La2Ru2GeSi [P4mm], neutral Ge-on-Si antisite, 24-atom cell, from the pure elements by r2SCAN => energy of formation 0.29 eV
orthorhombic BaSi2 [Pnma], Cl substituting for Si (site 1 of 3), 6.25% Cl by PBEsol (remark: doubtful) => total magnetization of the cell 0.333 μB, maximum atom-resolved spin moment 0.029 μB
CdMn2Br6 [P-31m], sheet, 2 layers by r2SCAN+rVV10 => VBM depth below vacuum 6.60 eV
SnCoF$_{6}$ [R$\bar{3}$], (10$\bar{1}$0) surface, t$_{film}$ = 4.5 Å by HSE06 => magnetization M 0.38 μ_B/atom
IrIn3 [Pnma], (110) surface, 5.5 Å film by PBEsol => DOS near E$_{F}$ (about ±0.2 eV) 0.486 states/eV per atom
PtZrSe$_{2}$Te$_{2}$ [P3m1], point defect $\mathrm{I_{Se}}$ (next to 3 Zr), 1/8 substitution by HSE06+D3(BJ) => substitutional energy 0.46 eV
Ta$_{2}$O$_{5}$ [Cmmm], point defect $\mathrm{Te_{Ta}}$, doped with 12.5% tellurium by r2SCAN (remark: doubtful) => total magnetization of the cell 0.333 μB, maximum atom-resolved spin moment 0.055 μB
MgCd3S3Te [Cm], neutral S vacancy (site 4 of 6), 32-atom cell, from the pure elements by PBEsol => energy of formation 2.61 eV
Zn3V2O8 [Cmce], In substituting for Zn (site 1 of 2), 1 in 6 by PBE0 => computed largest gap near E$_{F}$ 2.933 eV, computed E$_{LUMO}$ − E$_{HOMO}$ 1.043 eV, total magnetization of the cell 1 μB, maximum atom-resolved spin moment 0.440 μB [experiment: undoped Zn3V2O8 (Cmce): band gap = 2.96 eV (powder, UV-vis absorption edge with integrating sphere)]
CeS$_{2}$ [P4/nmm], point defect $\mathrm{I_{S}}$ (8-fold site), 1/16 substitution by MGGAC => DOS near E$_{F}$ (about ±0.4 eV) 0.462 states/eV per atom, spin polarisation of the electronic states near the Fermi level 47.73 %, maximum atom-resolved spin moment 0.849 μB
GaNi$_{2}$Pt [I$\bar{4}$m2], (100) surface, t$_{film}$ = 5.6 Å by HISS => computed band gap 0.00 eV
Pt2SnBi [P-6m2], (11-20) surface, 10.6 Å film by r2SCAN+SOC (remark: doubtful) => DOS near E$_{F}$ (about ±0.2 eV) 0.479 states/eV per atom